Simulation summary

calcite CaCO3 (R-3c), at 10 GPa by r2SCAN => hole effective mass m_h* harmonically averaged over directions 2.429 m_0
ScInN2 (R3m) by r2SCAN => hole effective mass m_h* harmonically averaged over directions 0.935 m_0
alpha-LiAlO2 (R-3m), +1.6% biaxial strain in the (11-20) plane, other dimensions held by PBEsol (remark: doubtful) => hole effective mass m_h* harmonically averaged over directions 1.727 m_0
CaMg2Bi2 (P-3m1) by WC => hole effective mass m_h* harmonically averaged over directions 0.095 m_0 [expt.: hole mass = 0.46 m_e (single crystal, density-of-states mass from room-temperature Seebeck and Hall data)]
zinc-blende BeS (F-43m), at 3 GPa by PBE+D4 => hole effective mass m_h* harmonically averaged over directions 0.454 m_0
smithsonite (ZnCO3) (R-3c) by r2SCAN => hole effective mass m_h* harmonically averaged over directions 1.678 m_0
CdMg2N2 (P-3m1) by r2SCAN (remark: doubtful) => hole effective mass m_h* harmonically averaged over directions 1.303 m_0
rock-salt BaS (Fm-3m), +1% biaxial strain in the (001) plane by PBE+D3(BJ)+SOC => hole effective mass m_h* harmonically averaged over directions 0.567 m_0
cristobalite-type BPO4 (I-4) by PBE+D3(BJ) (remark: doubtful) => hole effective mass m_h* harmonically averaged over directions 3.767 m_0
ilmenite-type MgGeO3 (R-3), at 12 GPa by PBEsol => hole effective mass m_h* harmonically averaged over directions 1.966 m_0, polycrystalline shear modulus in the Voigt-Reuss-Hill approximation 114.9 GPa, polycrystalline Young's modulus (Hill) 295.7 GPa, stiffness matrix element C11 424.0 GPa, stiffness matrix element C12 182.9 GPa
zinc-blende BP (F-43m), -4.5% biaxial strain in the (111) plane by PBE+D3(BJ) => hole effective mass m_h* harmonically averaged over directions 0.289 m_0, elastic strain energy 72.97 meV per atom, mean in-plane stress σ_∥ (positive = tensile) -24.17 GPa
rock-salt SrSe (Fm-3m) by r2SCAN => hole effective mass m_h* harmonically averaged over directions 0.475 m_0
NaSbF6 (Fm-3m), -1.5% uniaxial strain along [111] by r2SCAN (remark: doubtful) => hole effective mass m_h* harmonically averaged over directions 4.809 m_0, axial stress under uniaxial loading (tensile positive) -0.169 GPa
MgHgS2 (P-4m2) by PBEsol => hole effective mass m_h* harmonically averaged over directions 0.336 m_0, polycrystalline shear modulus in the Voigt-Reuss-Hill approximation 16.44 GPa, polycrystalline Young's modulus (Hill) 45.09 GPa, stiffness matrix element C11 89.51 GPa, stiffness matrix element C12 38.75 GPa
MgZn2O3 (I4/mmm), -2.25% uniaxial strain along [001] by LDA => hole effective mass m_h* harmonically averaged over directions 1.077 m_0, elastic strain energy 3.311 meV per atom, axial stress under uniaxial loading (tensile positive) -5.112 GPa
GaAl2P2Sb (I-4m2) by rSCAN (remark: doubtful) => hole effective mass m_h* harmonically averaged over directions 0.252 m_0
wurtzite CdS by PW91 => hole effective mass m_h* harmonically averaged over directions 0.341 m_0 [expt.: hole mass = 0.8 m_e (300 K)]
antifluorite Li2Se (Fm-3m) by PW91 => hole effective mass m_h* harmonically averaged over directions 0.587 m_0
wurtzite MgS by vdW-DF-cx => hole effective mass m_h* harmonically averaged over directions 0.670 m_0
AlB2N2P (I-4m2) by r2SCAN => hole effective mass m_h* harmonically averaged over directions 0.380 m_0
α-CaF2, at 8 GPa by r2SCAN => hole effective mass m_h* harmonically averaged over directions 1.851 m_0
hexagonal ZnS, -1% biaxial strain in the (0001) plane by PBE => hole effective mass m_h* harmonically averaged over directions 0.447 m_0 [expt.: unstrained ZnS (P63mc): hole mass = 1.4 m_e (along c, top)]
CO2 (I-42d) by PBEsol (remark: doubtful) => hole effective mass m_h* harmonically averaged over directions 1.605 m_0
CaZn2P2 (P-3m1) by revPBE => hole effective mass m_h* harmonically averaged over directions 0.230 m_0
antifluorite K2Se (Fm-3m) by PBEsol (remark: doubtful) => hole effective mass m_h* harmonically averaged over directions 8.423 m_0
ZnGeN2 (R-3m), -1.2% biaxial strain in the (0001) plane by PBE => hole effective mass m_h* harmonically averaged over directions 0.627 m_0, elastic strain energy 4.319 meV per atom, mean in-plane stress σ_∥ (positive = tensile) -5.892 GPa
O3-NaScO2 (R-3m), +2% biaxial strain in the (0001) plane by PBEsol (remark: doubtful) => hole effective mass m_h* harmonically averaged over directions 0.969 m_0
CuPt-ordered GaAlAs2 (R3m) by PBEsol => hole effective mass m_h* harmonically averaged over directions 0.174 m_0, polycrystalline shear modulus in the Voigt-Reuss-Hill approximation 41.23 GPa, polycrystalline Young's modulus (Hill) 103.5 GPa, isotropic Poisson ratio (VRH) 0.256, Vickers hardness H_V from an empirical formula 6.226 GPa
In2AlN3 (I-4m2) by PBEsol+D3 => hole effective mass m_h* harmonically averaged over directions 0.213 m_0
normal spinel Mg2SnO4 by mBJ (remark: doubtful) => hole effective mass m_h* harmonically averaged over directions 1.116 m_0
fluorite CdF2, +0.8% biaxial strain in the (001) plane by MS2 (remark: doubtful) => hole effective mass m_h* harmonically averaged over directions 2.764 m_0
CdCl2-type CdBr2, +1.5% uniaxial strain along [11-20] by LDA (remark: doubtful) => hole effective mass m_h* harmonically averaged over directions 1.060 m_0